Crystal, Symmetry, Case, Method, Remark, Result, expt.
delta-TiH2, "Fm-3m, no. 225", -, vdW-DF-cx, -, volume per atom 7.0 Å3/atom, volume 7.25 Å³/atom (diffraction)
GdFeO3 perovskite, -, -, r²SCAN0, -, volume per atom 11.4 Å3/atom, volume 11.50 Å³/atom (diffraction)
δ3-MoN, -, -, LAK, -, total magnetic moment per atom 0.00 Bohr magnetons per atom, -
rock-salt SnTe, Fm-3m, on the r2SCAN+rVV10 structure, HISS, -, calculated bandgap energy 0.26 eV, band gap 0.3 eV (0 K)
ZrSnS3, "Pnma, no. 62", -, revPBE+D3, the highest of several in any direction, wavenumber of the LO mode at the zone centre 343 cm-1, -
halite (NaCl), -, -, RPBE, -, total (electronic + ionic) dielectric constant 7.7, "static permittivity 5.62 (293 K, at 2 MHz)"
Cs2Cd3Te4, "Ibam, no. 72", r2SCAN+rVV10 optimized structure, PBEsol with ACBN0's U's, -, calculated bandgap energy 2.47 eV, "band gap 2.45 eV (single crystal, direct, undoped)"
Bi3O4Cl, C2/c, -, r²SCAN0, -, heat of formation -1.27 eV/atom, -
VOCl, Pmmn, -, HSEsol, -, a 3.265 Å; unit-cell parameter b 3.731 Å; unit-cell edge length c 8.411 Å, "a = 3.78, b = 3.3, c = 7.91 Å (orthorhombic layered oxyhalide (FeOCl type), on the paper's own axes)"
Rb3Ti3O(PO4)3(P2O7), "Pca2_1, no. 29", -, revPBE+D3, -, heat of formation -2.45 eV/atom, -
Sc2Al, "P6_3/mmc, no. 194", -, MS2, -, volume per atom 21.2 Å3/atom, -
cubic Laves phase HfV2, -, -, optB86b-vdW, -, heat of formation 0.03 eV/atom, -